Calculated properties

monoclinic TlGaSe2 by r²SCAN+rVV10 => volume per atom 27.7 Å³/atom; vs measured: volume 28.00 Å³/atom (diffraction)
LiAlO2 [P41212] by optB86b-vdW => volume per atom 10.6 Å³/atom; vs measured: volume 10.52 Å³/atom (diffraction)